* orthorhombic CoFeNi (#44), -2% strain applied along the [100] axis: PBEsol maximum first-shell Co–neighbour separation r_max 2.495 Å, average strain perpendicular to the loading direction 0.594 %
* monoclinic C5SiSn6 (#8), under 6 GPa pressure: PBEsol calculated electronic band gap 0.00 eV
* trigonal AlGa2N3 (#156): PBEsol (remark: doubtful: it includes the strain energy of another functional's geometry) ΔHf -0.83 eV per atom
* orthorhombic As3Fe2Mn3Ru (#38), +1.6% strain applied along the [100] axis: PBE (remark: doubtful) maximum first-shell Mn–neighbour separation r_max 2.888 Å
* hexagonal C2SiZr (#186), +1% biaxial strain parallel to (0001): GLLB-SC calculated Eg^dir 1.940 eV
* rhombohedral Pt3SSe5 (#146), -3% biaxial strain parallel to (0001): PBE+D3(BJ) a-axis lattice constant 6.280 Å, c lattice constant 15.18 Å, mass density 9.724 g/cm^3, mean nearest-neighbour distance 2.452 Å, shortest Pt nearest-neighbour distance 2.395 Å, maximum first-shell Pt–neighbour separation r_max 2.507 Å
* orthorhombic HfO4Ti (#26), (100) biaxial strain, ε∥ = +1.5%, ε⊥ = 0: r2SCAN+D3(BJ)-ATM me* 1.36 m_e
* BN, two-dimensional (2D) nanosheet, +2% equibiaxial in-plane strain: LDA E_vac − E_VBM 6.22 eV
* hexagonal B2Rh6Sn5 (#189), -0.8% strain applied along the [11-20] axis: PBEsol a-axis lattice constant 6.583 Å, c lattice constant 5.555 Å, mass density 9.874 g/cm^3, mean nearest-neighbour distance 2.373 Å, shortest Sn nearest-neighbour distance 2.632 Å, maximum first-shell Sn–neighbour separation r_max 2.857 Å; vs expt.: unstrained B2Rh6Sn5 (P-62m): a = 6.548, c = 5.573 Å (diffraction)
* Cd6Se5Te (Cm), +2.25% biaxial strain in the (010) plane, other dimensions held: LDA calculated electronic band gap 0.00 eV
* tetragonal CdO2Sn (#99), at the lattice parameters of SnMgO2: HSE06@PBE calculated Eg^dir 1.551 eV
* monoclinic GeSiW (#8), +2.4% strain along [100], no Poisson relaxation: SevenNet-l3i5 (machine-learned potential) elastic strain energy 7.996 meV per atom, σ (uniaxial, tension positive) 6.992 GPa
* trigonal Hf2O9Pb3Sn (#156): r2SCAN calculated Eg^dir 3.509 eV
* HgZnS2 (Cm), +1.5% uniaxial strain along [010]: PBEsol me* 0.07 m_e
* AsBrW, two-dimensional (2D) nanosheet: rev-vdW-DF2 (remark: doubtful) N(E) within ~0.2 eV of EF 0.272 states/eV per atom
* antiperovskite AlNTi3, (001) biaxial strain, ε∥ = +1.5%, ε⊥ = 0: HSE03 calculated electronic band gap 0.00 eV
* rhombohedral Ge7Si3 (#160), +4.5% strain along [0001], no Poisson relaxation: HSE06 (remark: doubtful: the step to a band edge, which was taken from another method's bands, may not hold here) calculated electronic band gap 0.54 eV
* rhombohedral HfNbO8Zr2 (#166): MACE-MPA-0 (machine-learned potential) elastic stiffness c44 154.8 GPa, polycrystalline Poisson's ratio ν (Hill average) 0.344, polycrystalline P-wave velocity 7.116 km s⁻¹, transverse sound velocity vt of the polycrystalline aggregate 3.472 km s⁻¹, θD^el 521.1 K
* tetragonal Co6TiW (#123): PET-OMat-S (machine-learned potential) G_VRH 123.5 GPa, Young's modulus (Voigt–Reuss–Hill average) 309.9 GPa, elastic stiffness c11 411.1 GPa, elastic stiffness c12 60.41 GPa, elastic stiffness c13 158.9 GPa, elastic stiffness c33 310.7 GPa
* 2H-WSe2 (P63/mmc), +1.2% biaxial strain in the (0001) plane: LDA elastic strain energy 3.803 meV per atom, average of the two in-plane principal stresses (tension taken as positive) 2.846 GPa
* Cd5ZnS3Se3 (P3m1), -0.5% biaxial strain in the (0001) plane: LDA calculated electronic band gap 0.52 eV
* monoclinic CsH2O4P (#11): PBE (remark: doubtful) directionally averaged hole effective mass (harmonic mean) 5.632 m_e
* VSe (Cmcm): rSCAN magnetic moment 0.00 μB per atom
* monoclinic HfO8TiZr2 (#3): PBEsol calculated electronic band gap 2.98 eV
* rhombohedral C2N3V5 (#166): PET-OMat-S (machine-learned potential) G_VRH 160.6 GPa, Young's modulus (Voigt–Reuss–Hill average) 405.2 GPa, elastic stiffness c11 489.6 GPa, elastic stiffness c12 170.0 GPa, elastic stiffness c13 190.3 GPa, elastic stiffness c33 468.8 GPa
* TiMn2 (P63/mmc), -3% uniaxial strain along [1-100]: rSCAN N(E) within ~0.4 eV of EF 1.158 states/eV per atom
* monoclinic PdPtSe4 (#14), +3% strain applied along the [010] axis: r2SCAN calculated electronic band gap 0.35 eV
* monoclinic Cu5In3O4 (#12), under 15 GPa pressure: PBE N(E) within ~0.4 eV of EF 0.272 states/eV per atom
* trigonal As7Ga8P (#156), -0.8% biaxial strain parallel to (0001): PET-MAD-S 1.6+D3(BJ) (machine-learned potential) average volume per atom 21.9 A^3/atom
* tetragonal Al2KNaTe4 (#97): rev-vdW-DF2 B0 23 GPa
* rhombohedral AlAs3B2 (#155): PBE ΔHf 0.38 eV per atom
* anti-ThCr2Si2-type BiLa2O2: r2SCAN a-axis lattice constant 4.074 Å, c lattice constant 14.22 Å, mass density 7.299 g/cm^3, mean nearest-neighbour distance 2.639 Å; vs expt.: a = 4.084 Å (powder)